According to SCAN, trigonal GaInAsN (P3m1) (remark: doubtful: it includes the strain energy of another functional's geometry) has a ΔEf of 0.17 eV atom⁻¹.
At the PBEsol level, Cd4Mg3ZnTe8 (I-4m2) shows a hole conductivity effective mass (directional harmonic mean) of 0.237 m_0.
As measured, HfTiO4 (orthorhombic alpha-PbO2 type, disordered, Pbcn) has a formation enthalpy of -2034 kJ/mol (powder, 298 K, oxide-melt solution calorimetry with tabulated oxide enthalpies). According to SevenNet-0 (machine-learned potential), monoclinic HfTiO₄ (P2₁/c) has a ΔEf of -3.30 eV atom⁻¹.
According to PET-OMat-S (machine-learned potential), an atomically thin sheet of NbS₂ has a mean 2D Young's modulus of 71.72 N/m.
Measurements on Cu2ZnSnSe4 (I-42m) find a volume of 22.93 Å³/atom (diffraction). At the PBE level, kesterite-type Cu₂ZnSnSe₄ shows a volume per atom of 24.3 A^3/atom.
According to HSE06@PBE, MgZnSiO4 (I212121) (+1.5% uniaxial strain along [010]) has a calculated minimum direct energy gap of 5.377 eV.
At the SevenNet-l3i5 (machine-learned potential) level, BiSbO4 (Cmmm) shows a G_VRH of 57.92 GPa and a Young's modulus (Voigt–Reuss–Hill average) of 152.6 GPa.
At the optB88-vdW level, orthorhombic HfTi₃O₈ (Cmmm) (ε_biax = -3% in the (100) plane) shows a calculated minimum direct energy gap of 2.158 eV.
According to LDA, trigonal W₃MoS₆Se₂ (P3m1) (uniaxial strain ∥ [112̄0]: +3%) has a hole conductivity effective mass (directional harmonic mean) of 0.662 m_0.
According to PBE, CuPt-ordered InGaSb₂ (R3m) has a cell parameter a of 4.546 Å, a cell length c of 22.31 Å, a volumetric mass density of 5.341 g/cc, an average distance from each atom to its closest neighbor of 2.741 Å, a distance from indium to the closest atom in its first coordination shell of 2.823 Å and a d_max from In to its first coordination shell of 2.867 Å.
At the HSE03 level, monoclinic Al₂B₃N₃P₂ (Cm) (at p = 20 GPa) shows a calculated band gap of 1.07 eV.
According to LDA, Al2AsSb (P-4m2) has a calculated minimum direct energy gap of 1.163 eV.
At the LDA level, tetragonal Al₂Au (I4/mcm) shows a near-Fermi-level density of states (DOS, window half-width ≈ 0.4 eV) of 0.341 states/eV per atom.
According to PET-OMat-S (machine-learned potential), trigonal In₃Al₃N₂As₄ (P3m1) (at p = 0.5 GPa) has a volume per atom of 21.5 A^3/atom.
According to AM05, orthorhombic NbTiGe₂ (Pmmm) (in the unit cell of HfTiGe₂) has a near-Fermi-level density of states (DOS, window half-width ≈ 0.4 eV) of 0.627 states/eV per atom.
At the PBEsol level, orthorhombic Ti₂VMn₂Zn₃ (Amm2) (ε_biax = +2% in the (001) plane) (remark: doubtful) shows a volume per atom of 13.7 A^3/atom.